formula & space group & system & functional & remark & result & measured \\
\hline
Be3TaN3 & P63/mmc & (0001) surface & r2SCAN & - & surface energy 1.62 J/m^2 & - \\
Mg₁₅CdO₁₆ & R3̄m & - & HSE06 & - & calculated band gap with SOC 4.20 eV; volumetric mass density 4.00 g/cm^3; formation energy with respect to competing phases 15 meV/atom & - \\
SnMoO₄ & I4₁md & - & SCAN & - & volumetric mass density 6.57 g/cm^3; density of states at the Fermi energy 0.11 per eV per atom & - \\
monoclinic Dy2O3 & C2/m & - & r2SCAN & - & shear modulus 71 GPa; Young's modulus (Y) 186 GPa & Dy2O3 (Ia-3): shear modulus = 65 GPa (ceramic, 298 K, extrapolated to zero porosity), Young's modulus = 186 GPa (powder, sonic resonance) \\
RhAgCdSi & F4̄3m & - & r2SCAN & - & net magnetic moment μ 0.00 μB/atom & - \\
MgNi3Cu2 & R3m & (11-23) surface & r2SCAN & - & surface energy 1.75 J/m^2 & - \\
AuTi₁₅O₃₂ & P1̄ & - & r2SCANh & the magnetic order is undecided & maximum magnetic moment on an individual atom 0.36 Bohr magnetons; magnetisation μ0M 0.02 T & - \\
monoclinic fergusonite LuNbO₄ & - & - & r2SCAN & - & volumetric mass density 7.75 g/cm^3; formation energy with respect to competing phases -105 meV/atom; atomization energy per atom 7.11 eV atom⁻¹ & - \\